{"formula": "Ga2AlN3", "sg": "Cmc21", "xc": "r2SCAN", "lattice constant a [Å]": 9.469, "lattice constant b [Å]": 5.464, "lattice constant c [Å]": 5.123, "density [g/cm³]": 5.223, "mean distance to the nearest neighbour [Å]": 1.905}
{"formula": "Mo2Ti2V", "sg": "R-3m, No. 166", "xc": "r2SCAN", "density of states within about 0.2 eV of the Fermi level [states/eV per atom]": 1.228, "Drude plasma energy (mean over directions) [eV]": 4.525, "Drude plasma energy (in the basal plane) [eV]": 4.472, "Drude plasma energy (along c) [eV]": 4.630, "resistivity times mean free path, ρλ (mean over directions) [10⁻¹⁶ Ω m²]": 7.666, "resistivity times mean free path, ρλ (in the basal plane) [10⁻¹⁶ Ω m²]": 7.717}
{"formula": "VRh7", "sg": "Fm-3m", "xc": "OFR2", "energy of formation [eV per atom]": -0.2}
{"formula": "monoclinic Ga2O3", "case": "+3% biaxial strain in the (010) plane, other dimensions held", "xc": "r2SCAN", "mean distance to the nearest neighbour [Å]": 1.897, "shortest distance from O to its first shell of neighbours [Å]": 1.857, "longest distance from O to its first shell of neighbours [Å]": 2.113}
{"formula": "Cs2HfNa2SSe3", "sg": "P1, No. 1", "xc": "r2SCAN", "static permittivity": 7}
{"formula": "NbVRuC", "sg": "P-6m2", "xc": "HSE06", "energy of formation [eV per atom]": -0.4}
{"formula": "hexagonal MoTe2", "xc": "optB88-vdW", "energy of formation [eV per atom]": -0.2, "expt.": "MoTe2 (P21/m): formation enthalpy = -84 kJ/mol (powder, 298.15 K, quoted from O'Hare and Hope)"}
{"formula": "Br4Fr2IP", "sg": "I4mm, No. 107", "xc": "HSE06", "volume [Å³ per atom]": 44}
{"formula": "GaIn3S2Te4", "sg": "P1, No. 1", "xc": "r2SCAN", "volume [Å³ per atom]": 33}
{"formula": "F6HgSi", "sg": "R-3, No. 148", "xc": "r2SCAN", "lowest optical phonon at the zone centre (negative if imaginary) [cm⁻¹]": 112.2}
{"formula": "ReSSe3W", "sg": "Pmn21, No. 31", "xc": "r2SCAN+rVV10", "lowest optical phonon at the zone centre (negative if imaginary) [cm⁻¹]": 21.97}
{"formula": "MoIr2", "sg": "Cmcm", "xc": "r2SCAN", "resistivity at 300 K [μΩ cm]": 19}
{"formula": "CoTeI", "sg": "Pmmn", "xc": "LDA", "bulk modulus [GPa]": 36}
{"formula": "AlBGa2P4", "sg": "I-42m, No. 121", "xc": "HSE06", "calculated band gap [eV]": 1.8}
{"formula": "Pt6TaV", "sg": "Cmmm, No. 65", "xc": "PET-OMat-S (machine-learned potential)", "bulk modulus [GPa]": 244}
{"formula": "AsK2Mg2P", "sg": "P4mm, No. 99", "xc": "PBEsol", "bulk modulus [GPa]": 31}
{"formula": "LaNbS4", "sg": "P2/c, No. 13", "xc": "r2SCAN+SOC", "volume [Å³ per atom]": 24}
{"formula": "CrPd3", "sg": "Pm-3m, No. 221", "case": "on the lattice of CrRh3", "xc": "rVV10", "lowest optical phonon at the zone centre (negative if imaginary) [cm⁻¹]": 162.2}
{"formula": "Mg3HgO4", "sg": "P3m1", "xc": "HSE06", "calculated band gap [eV]": 1.3}
{"formula": "Ag2ScTi", "sg": "Pmma, No. 51", "xc": "PBEsol", "remark": "doubtful", "net moment [μB per atom]": 0.2}
{"formula": "Ti2TaSi3", "sg": "Pmmm", "xc": "HSE12s", "calculated band gap [eV]": 0.0}
{"formula": "Zr3N2", "sg": "R-3m", "case": "-2.4% uniaxial strain along [1-100]", "xc": "r2SCAN+SOC", "density of states within about 0.2 eV of the Fermi level [states/eV per atom]": 0.385}
{"formula": "LaPdSn", "sg": "P-62m", "case": "+3% uniaxial strain along [11-20]", "xc": "r2SCAN", "volume [Å³ per atom]": 24}
{"formula": "ErFe2Si2", "sg": "I4/mmm", "case": "-1% biaxial strain in the (001) plane", "xc": "PBEsol", "remark": "doubtful", "lattice constant c [Å]": 9.610, "strain normal to the (001) plane [%]": 0.493, "expt.": "unstrained ErFe2Si2 (I4/mmm): a = 3.882, c = 9.876 Å (293 K, powder diffraction)"}
{"formula": "CaGe2Y", "sg": "Amm2, No. 38", "xc": "r2SCAN", "density of states within about 0.2 eV of the Fermi level [states/eV per atom]": 0.530, "mean Fermi velocity [10⁵ m/s]": 3.833, "Drude plasma energy (mean over directions) [eV]": 3.338, "resistivity times mean free path, ρλ (mean over directions) [10⁻¹⁶ Ω m²]": 20.16}
{"formula": "NaSe2Tl", "sg": "R3m, No. 160", "xc": "PET-OMat-S (machine-learned potential)", "volume [Å³ per atom]": 27}
{"formula": "Zr6Ta3Ir2Rh", "sg": "Cmmm", "xc": "r2SCAN", "volume [Å³ per atom]": 19}
{"formula": "CuNi2W", "sg": "P4/mmm, No. 123", "xc": "PBEsol", "bulk modulus [GPa]": 231}
{"formula": "GeCu2O4", "sg": "C2/c", "xc": "MACE-MPA-0+D3(BJ) (machine-learned potential)", "remark": "without LO-TO splitting", "top optical phonon [cm⁻¹]": 662}
{"formula": "BaSiF6", "sg": "R-3m", "xc": "DSH", "calculated smallest direct gap [eV]": 13.86}
{"formula": "ordered IrIn0.5Ga0.5", "sg": "P4/mmm, No. 123", "xc": "optPBE-vdW", "volume [Å³ per atom]": 16}
{"formula": "AgAuZr2", "sg": "P4mm, No. 99", "xc": "SevenNet-0 (machine-learned potential)", "volume [Å³ per atom]": 20}